We ran PBE0 on cubic BAs (F-43m) and found that its calculated direct band gap is 4.864 eV. Measurements on it find a smallest direct gap of 4.12 eV (zinc blende, 300 K, spectroscopic ellipsometry).
We ran rSCAN on ordered In0.25Al0.75Sb (R3m) and found that its calculated direct band gap is 1.159 eV.